We ran PBE+D3(BJ) on the neutral point defect V_Se (next to 3 Hf) in ordered Hf0.5Zr0.5Se2 (P-3m1) (supercell size: 24 atoms, reference: pure elements) and found that its formation energy is 3.87 eV.
We ran r2SCAN on PtCoO2 (11-20) (R-3m) (8.4 Å thin film) and found that its density of states within about 0.2 eV of the Fermi level is 0.385 states/eV per atom.
When the point defect Sb_Ge (site 2 of 3) in ordered Sn0.25Ge0.75 (P-3m1) (on 1 of 24 sublattice sites) is calculated with PBE (remark: doubtful: it includes the strain energy of another functional's geometry), the substitution energy is 0.32 eV.
We ran PET-OMat-S (machine-learned potential) on LiMnAsO4 (I-4) and found that its lowest optical phonon at the zone centre (negative if imaginary) is 161.2 cm⁻¹.
When AlTaN2O (010) (Cc) (12.2 Å thin film) is calculated with r2SCAN, the electron affinity is 3.50 eV.
We ran r2SCAN on the point defect As_Ge (site 4 of 4) in Si3CGe2 (Cm) (25% As doping) and found that its density of states within about 0.4 eV of the Fermi level is 0.171 states/eV per atom.
We ran HSE06@PBE on a sheet of orthorhombic GeS (Pnma) (4 layers) and found that its calculated band gap is 2.10 eV. In the lab, GeS (Pnma) shows a band gap of 1.6 eV (nanostructure, 60 layers, absorption edge).
When Li2Pt3B (001) (P4332) (8.4 Å thin film) is calculated with PET-OMAD-S (machine-learned potential), the surface energy is 1.66 J/m².
We ran PBE+D3(BJ) on LaAlO3 (100) (I4/mcm) (8.1 Å thin film) and found that its ionization energy is 6.08 eV.
When the (11-20) surface of Ga2PSb (P3m1) (4.1 Å film) is calculated with PBEsol, the calculated band gap is 1.48 eV.
When the neutral point defect V_Se in a sheet of Hf3S4Se2 (27-site supercell) is calculated with PBE (remark: doubtful: the k-mesh, or the interpolation on it, may be too coarse), the work function is 4.82 eV.
We ran PBEsol on Cd8Te3SSe4 (R3m) (remark: doubtful: the gap is so narrow that the bands may be inverted) and found that its electron effective mass is 0.04 electron masses.
When bcc Au (110) (4.6 Å thin film) is calculated with PBEsol, the work function is 5.46 eV. Experiment gives Au (fcc, (110) 1x2 reconstructed, Fm-3m) a work function of 5.28 eV ((110) face, UPS secondary electron cut-off).
When hcp Al (P63/mmc) is calculated with EAM (force field), the volume is 16.8 Å³ per atom. In the lab, Al (Fm-3m) shows a volume of 16.60 Å³/atom (diffraction).
We ran LDA on Bi4AsTe4I (010) (C2/m) (8.7 Å thin film) (remark: doubtful: it includes the strain energy of another functional's geometry) and found that its surface energy is 0.46 J/m².
When ordered Ge0.75Si0.25 (11-20) (R3m) (d_slab = 7.9 Å, hydrogen termination) is calculated with PBEsol+D3(BJ)-ATM, the electron affinity is 3.30 eV.